Crystal  Symmetry  System  Method  Remark  Result  observed
orthorhombic Cs$_{2}$AgVS$_{4}$  No. 70  -  vdW-DF3-opt2  -  formation enthalpy -1.05 eV/atom  -
monoclinic Ti$_{3}$O$_{5}$(OH)$_{2}$ (hydrogen trititanate)  No. 12  on the r2SCAN+rVV10 structure  B3LYP  -  theoretical band gap 5.03 eV  Ti3O5(OH)2 (layered trititanate, C2/m): band gap 3.65 eV (nanostructure, UV-vis diffuse reflectance)
gillespite I (BaFeSi$_{4}$O$_{10}$)  -  -  DFT (LDA)  -  m$_{spin}$(Fe) 3.25 Bohr magnetons  -
orthorhombic CsPbBr3  Pnma  -  B3LYP  -  theoretical band gap 3.30 eV  -
1T-vanadium diselenide  -  -  vdW-DF3-opt2  -  average volume per atom 19.5 Å³/atom  -
calcite-type magnesium carbonate  -  -  optB88-vdW  -  single-crystal elastic constant C33 153 GPa; single-crystal elastic constant C44 56.3 GPa; single-crystal elastic constant C66 92.2 GPa  C33 156 GPa (ultrasonic), C44 54.8 GPa (magnesite, 298 K), C66 93 GPa (Brillouin scattering)
rock-salt terbium nitride  -  -  vdW-DF2  -  single-crystal elastic constant C33 289 GPa; single-crystal elastic constant C44 114 GPa; single-crystal elastic constant C66 114 GPa  -
alpha-scandium  -  -  r²SCANh  -  compression modulus 59 GPa  bulk modulus 56.6 GPa (α, close-packed hexagonal, 300 K)
vacancy-ordered double perovskite rubidium hexabromotellurate  -  -  PBE0  -  formation enthalpy -1.12 eV/atom  -
bcc barium  -  -  SCAN  -  average volume per atom 64.6 Å³/atom  volume 63.44 Å³/atom (300 K, diffraction)
trirutile cobalt tantalate  -  -  HSE06+D3  D3 may have made this false  average volume per atom 11.3 Å³/atom  volume 11.43 Å³/atom (diffraction)
CsCl-type GdRh  -  -  MACE-MPA-0 (a learned potential that was trained on PBE), at its own relaxed structure and not DFT's  -  average volume per atom 20.7 Å³/atom  volume 20.27 Å³/atom (diffraction)
orthorhombic ErSi (erbium monosilicide)  No. 63  -  DFT-r2SCAN  -  average volume per atom 20.8 Å³/atom  volume 20.52 Å³/atom (diffraction)
rhombohedral PdCrO$_{2}$  No. 166  -  revPBE+D3  -  single-crystal elastic constant C33 515 GPa; single-crystal elastic constant C44 46.3 GPa; single-crystal elastic constant C66 62.3 GPa  -
alpha-alumina  No. 167  -  revPBE  -  high-frequency dielectric constant ε$_{∞}$ 3.28  electronic permittivity 3.1 (single crystal, 300 K)
Na3WO4Cl  P4/nmm  on the r2SCAN structure  PBE0  -  theoretical band gap 7.02 eV  -
scheelite lithium gadolinium fluoride  -  -  AM05  -  shear modulus (isotropic average) 30.4 GPa; E (polycrystalline average) 80.6 GPa; Poisson coefficient ν in the isotropic approximation 0.323; single-crystal elastic constant C11 109 GPa; single-crystal elastic constant C12 49.5 GPa; single-crystal elastic constant C13 57.5 GPa  -
Y$_{3}$Ga$_{5}$O$_{12}$ garnet  -  -  r²SCANh  -  theoretical minimum direct band gap 5.22 eV  optical gap 5.5 eV (295 K, absorption onset)
delafossite CuAlO2  R-3m  -  revPBE+D3  -  average volume per atom 9.9 Å³/atom  volume 10.04 Å³/atom (diffraction)
cubic barium stannate  No. 221  on the r2SCAN structure  QSGW with the vertex  -  theoretical minimum direct band gap 4.12 eV  smallest direct gap 3.57 eV (cubic perovskite, single crystal, 300 K, STEM-EELS)
YPtSb  F-43m  -  revPBE  -  formation enthalpy -1.21 eV/atom  -
monoclinic Bi$_{2}$Mo$_{2}$O$_{9}$  No. 14  -  PBE+D3  D3 may have made this false  theoretical minimum direct band gap 2.70 eV  optical gap 2.7 eV (direct transition assumed, diffuse reflectance Tauc plot)
monoclinic K$_{2}$Mo$_{3}$O$_{10}$ (potassium trimolybdate)  No. 15  -  HSE06+D3  of the electrons alone, at long wavelengths  optical refractive index 1.75; linear birefringence 0.0772  -
NaCl-type samarium monotelluride  -  4f electrons in the valence  PBE+U  -  average volume per atom 36.8 Å³/atom  -
alpha-quartz-type GaAsO4  P3121  -  r²SCAN+D3  -  shear modulus (isotropic average) 22.8 GPa; E (polycrystalline average) 57.4 GPa; Poisson coefficient ν in the isotropic approximation 0.257; single-crystal elastic constant C11 56.5 GPa; single-crystal elastic constant C12 24.2 GPa; single-crystal elastic constant C13 25.3 GPa  C11 59.32 GPa (single crystal, Brillouin spectroscopy), C12 21.1 GPa (single crystal, Brillouin spectroscopy)
Rb3Sb2Br9  P-3m1  on the r2SCAN+rVV10 structure  CAM-B3LYP  -  theoretical minimum direct band gap 4.72 eV  optical gap 2.48 eV
monoclinic LiYbW$_{2}$O$_{8}$  No. 13  -  DFT-r2SCAN  -  cohesive energy (E$_{c}$) 6.17 eV/atom  -
LuAg2  I4/mmm  -  PBE+D3  -  average volume per atom 19.7 Å³/atom  -
rock-salt rubidium bromide  No. 225  -  HSEsol  -  Debye temperature T$_{D}$ 141 K  Debye temperature 128.5 K (NaCl structure, from elastic constants, zero pressure)
cubic BAs  F-43m  -  r²SCAN+rVV10  -  long-wavelength transverse optical (TO) phonon frequency 701 1/cm  zone-centre TO phonon 704 cm⁻¹ (zincblende, 11B-dominated mode in natural-isotope BAs, no LO-TO splitting observed, Raman spectroscopy)
TmPt3  Pm-3m  -  DFT-PBEsol  4f moments left out  total magnetic moment per atom 0.00 μB/atom  -
tetragonal WOCl$_{4}$ (tungsten oxytetrachloride)  No. 79  -  HSEsol  the highest polar mode's  long-wavelength transverse optical (TO) phonon frequency 865 1/cm  -